Computed values

Experiment gives Mg2Sn (Fm-3m) a formation enthalpy of -18.3 kcal/mol (298 K). Within optB86b-vdW, antifluorite Mg$_{2}$Sn (Fm-3m) is found to have a heat of formation of -0.22 eV/atom. weissbergite (TlSbS$_{2}$) was studied in optB86b-vdW, where its heat of formation equals -0.38 eV/atom. Experimentally, Ni2B (I4/mcm) has a formation enthalpy of -63.8 kJ/mol (tetragonal, 298 K). Within r2SCAN, Ni$_{2}$B (I4/mcm) is found to have a heat of formation of -0.29 eV/atom. BaHgS$_{2}$ (Pmc2$_{1}$) was studied in BEEF-vdW, where its heat of formation equals -1.19 eV/atom. YNiAl$_{2}$ (Cmcm) was studied in PET-OMat (a learned potential that was trained on PBE), at its own relaxed structure and not DFT's, where its heat of formation equals -0.65 eV/atom. Within revPBE+D3, CaAlSiN$_{3}$ (Cc) is found to have a heat of formation of -1.40 eV/atom. Rb$_{2}$In$_{2}$(Te$_{4}$O$_{10}$)(TeO$_{3}$)$_{2}$ (P-1) was studied in vdW-DF-cx, where its heat of formation equals -1.34 eV/atom. When UN (Fm-3m) is measured, the formation enthalpy is -294.6 kJ/mol (298 K). Within r2SCAN+D4, UN (Fm-3m) is found to have a heat of formation of -1.56 eV/atom. MgGa$_{2}$S$_{4}$ (C2/c) was studied in revPBE, where its heat of formation equals -0.87 eV/atom. L21 Ni$_{2}$NbSn was studied in r2SCAN, where its heat of formation equals -0.19 eV/atom. Within BLYP, K$_{3}$B$_{6}$O$_{10}$Cl (R3m) is found to have a heat of formation of -2.48 eV/atom. cubic double perovskite Ba$_{2}$MgWO$_{6}$ was studied in revPBE, where its heat of formation equals -2.57 eV/atom. BaNiF$_{4}$ (Cmc2$_{1}$) was studied in RPBE, where its heat of formation equals -2.73 eV/atom. In the lab, MnSn2 (I4/mcm) shows a formation enthalpy of -27.4 kJ/mol (tetragonal, 298 K). Within PBE, MnSn$_{2}$ (I4/mcm) is found to have a heat of formation of 0.03 eV/atom. Within HSEsol, NaIn(TeO3)2 (Pbca) is found to have a heat of formation of -1.37 eV/atom. CsSmGeSe$_{4}$ (P2$_{1}$2$_{1}$2$_{1}$) was studied in r2SCAN, where its heat of formation equals -1.37 eV/atom. Within HSEsol, Pb$_{3}$(B$_{3}$O$_{7}$)(NO$_{3}$) (Pnma) is found to have a heat of formation of -1.69 eV/atom. Experiment gives UAl3 (Pm-3m) a formation enthalpy of -27.3 kcal/mol, or -0.296 eV/atom (298 K). Within BEEF-vdW, with its ensemble's spread, UAl3 (Pm-3m) is found to have a heat of formation of -0.23 eV/atom. In the lab, TlAgTe2 (I-4m2) shows a formation enthalpy of -71.51 kJ/mol (298 K, EMF). TlAgTe$_{2}$ (I-4m2) was studied in MS2, where its heat of formation equals -0.01 eV/atom. Measurements on AgInSe2 (I-42d) find a formation enthalpy of -241.8 kJ/mol. Within rVV10, chalcopyrite AgInSe$_{2}$ (I-42d) is found to have a heat of formation of -0.36 eV/atom. Measurements on EuTe (Fm-3m) find a formation enthalpy of -389.9 kJ/mol (rock-salt, 298 K). Within r2SCAN+rVV10, rock-salt EuTe (Fm-3m) is found to have a heat of formation of -1.97 eV/atom. When WO2 (P21/c) is measured, the formation enthalpy is -563 kJ/mol (298 K). monoclinic WO2 (P21/c) was studied in HSEsol, where its heat of formation equals -1.98 eV/atom. trigonal Cs$_{3}$Sb$_{2}$Cl$_{9}$ (P321) was studied in r2SCANh, where its heat of formation equals -1.64 eV/atom. Measurements on EuF2 (Fm-3m) find a formation enthalpy of -1188 kJ/mol. cubic EuF$_{2}$ was studied in vdW-DF-cx, where its heat of formation equals -3.83 eV/atom. YNiAl (P-62m) was studied in PET-OMat (a learned potential that was trained on PBE), at its own relaxed structure and not DFT's, where its heat of formation equals -0.61 eV/atom. Within AM05, Fe$_{3}$Al$_{2}$Si$_{4}$ (Cmcm) is found to have a heat of formation of -0.54 eV/atom. CsYTe$_{3}$O$_{8}$ (R-3) was studied in PBEsol, where its heat of formation equals -1.74 eV/atom. Experimentally, SiC (F-43m) has a formation enthalpy of -62.7 kJ/mol (3C, 298 K). beta-SiC was studied in r2SCAN+D4, where its heat of formation equals -0.33 eV/atom. Within HSE06, Heusler Ru$_{2}$MnSi (Fm-3m) is found to have a heat of formation of -0.62 eV/atom. Within vdW-DF3-opt2, 2-MnP4 (P-1) is found to have a heat of formation of -0.43 eV/atom. Within PBEsol, LuAu$_{2}$ (I4/mmm) is found to have a heat of formation of -0.86 eV/atom. Experiment gives Be3Al2Si6O18 (P6/mcc) a formation enthalpy of -9007 kJ/mol (beryl, 298 K). Be3Al2Si6O18 (P6/mcc) was studied in optB88-vdW, where its heat of formation equals -3.04 eV/atom.